Task: estimate the r2SCAN result for interstitial B (B_i) in Bi1 Lu1 O2 (space group R-3m, no. 166).
Answer: binding energy of a single interstitial B atom -1.89 eV, ΔV_rel(B_i) 30.5 Å3 and net spin moment change of the simulation cell after inserting one boron atom 0.00 μB

Q: What does the study of doping limits (r²SCAN, against HSE06's band edges) give for N3 P1 Si1 (space group Cc, no. 9)?
A: The Fermi-level limit for hole doping, measured upward from the top of the valence band is 1.96 eV and the n-type doping limit below the conduction band minimum is 2.26 eV.

Q: What does HSE06+D3 give for Ba2Cu2ZrS5 (space group C2/m)?
A: The E_f is -1.71 eV per atom.

Task: estimate the r²SCAN+rVV10 result for Cd1 Hg1 Mg2 Se4 (space group P-4m2, no. 115).
Answer: bulk modulus 52 GPa

Q: What does r²SCAN+rVV10 give for Al1 C2 Nb3 (space group P63/mmc, no. 194)?
A: The Wulff shape elongation is 1.14, the Wulff shape flatness is 1, the percentage of total facet area from the dominant form in the equilibrium morphology is 41 %, the weighted surface energy of the Wulff shape is 2.63 J m-2, the formation energy at a particle size of 5 nm is -0.374 eV per atom and the sphericity of the Wulff shape is 0.93.

Task: estimate the r2SCAN result for Ba1 O3 Ta1 (210) (space group Pm-3m, no. 221).
Answer: surface formation energy 1.32 J m-2

Q: What does r2SCAN give for Ge3 Si3 U2 (space group Pmmm, no. 47)?
A: The maximum magnetic moment on an individual atom is 1.39 μB, the μ0M is 0.00 T, the absolute value of the spin polarization at EF is 0.00 % and the E(lowest non-FM order) − E(FM) is -71 meV per magnetic atom.

Task: estimate the r²SCAN+U, quasi-harmonic to first order result for wolframite-type magnesium tungstate.
Answer: orientation-averaged CLTE at 300 K calculated with r²SCAN+U 7.5 10⁻⁶/K, r²SCAN+U average coefficient of linear thermal expansion between 300 and 1000 K 9.1 10⁻⁶/K, average Grüneisen parameter at 300 K (r2SCAN+U) 1.20 and isochoric thermal pressure coefficient γV at 300 K from r2SCAN with a Hubbard U correction 3.27 MPa/K
As measured, MgWO4 (P2/c) has a linear thermal expansion coefficient of 8.26 10⁻⁶/K (along b, 303 to 873 K, high-temperature powder XRD).

Task: estimate the r2SCAN result for O7 Si1 V2 (space group Pa-3, no. 205).
Answer: modulus of rigidity 52 GPa and Young modulus 124 GPa

Q: What does r²SCAN+rVV10 give for Bi2 Cd1 Sn1 (space group I-42d, no. 122)?
A: The total magnetic moment per atom is 0.00 Bohr magnetons per atom.

Task: estimate the LDA result for Rh6 Ti5 V1 (001) (space group Immm, no. 71).
Answer: vacuum work function 4.56 eV

Task: estimate the r2SCAN result for chalcopyrite BeSnAs2 (110) (space group I-42d, no. 122) (remark: on (110), S next to Sn, H to As).
Answer: energy of side-by-side H2S dissociation products with the DFT functional chosen for the trial -1.44 eV

Task: estimate the the study of a defect (r²SCAN, against HSE06's band edges) result for a Bi substitutional on Si (Bi_Si) in Si19 Te8 (space group R3c, no. 161).
Answer: defect formation energy at mid-gap under the most favorable growth conditions 1.45 eV

Q: What does r2SCAN give for Fe1 Ir4 (121) (space group I4/m, no. 87) (remark: on (121), O next to Fe, H to Ir)?
A: The r2SCAN E_act for H2O_ads dissociation is 0.83 eV, the r²SCAN barrier height Eb for dissociative chemisorption of gaseous H2O is 0.25 eV, the r²SCAN co-adsorption energy of adjacent H2O fragments is -0.22 eV and the transition-state (TS) energy for H2O splitting at the r2SCAN level is 0.247 eV.

Q: What does HSE06 give for wurtzite magnesium sulfide?
A: The calculated smallest direct gap is 4.59 eV.

Q: What does r²SCAN+rVV10 give for Pb1 Sb1 Tl2 (110) (space group Pbcm, no. 57)?
A: The vacuum work function is 3.66 eV.

Q: What does r2SCAN give for Ag24 Fe1 Sn7 (space group Imm2, no. 44)?
A: The modulus of rigidity is 25 GPa and the Young modulus is 68 GPa.

Task: estimate the band alignment in G0W0 (on r²SCAN's bands) result for the (11-20) surface of LiNbO2 (space group P63/mmc) (atoms: as cut).
Answer: G0W0 ionization potential 3.98 eV and EA (G0W0) 1.52 eV

Task: estimate the HSEsol result for wurtzite silicon carbide.
Answer: calculated smallest direct gap 5.01 eV and ρ 3.27 g cm⁻³
Experiment gives it a density of 3.2 g/cm³ (2H wurtzite, single crystal, X-ray density, X-ray diffraction). Experiment gives SiC (cubic, F-43m) a smallest direct gap of 6.0 eV (300 K).

Q: What does r²SCAN+rVV10 give for Pb15NiS48 (space group P1)?
A: The total magnetic moment per atom is 0.00 Bohr magnetons per atom.

Q: What does HSE06 give for B2 Bi1 Ga1 O6 (space group C2, no. 5)?
A: The total magnetic moment per atom is 0.00 Bohr magnetons per atom.

Q: What does r2SCAN give for As1 Hg1 Rb1 (11-22) (space group P63/mmc, no. 194)?
A: The surface formation energy is 0.33 J m-2.

Q: What does r2SCAN give for copper strontium tin selenide (SrCu2SnSe4) (space group I-4, no. 82)?
A: The ρ is 4.98 g cm⁻³, the energy above the convex hull of competing phases is 153 meV per atom and the atomisation energy per atom is 3.58 eV per atom.

Q: What does r2SCAN give for Hg1 Pd1 Pr1 (space group P-62m, no. 189)?
A: The E_f is -0.75 eV per atom.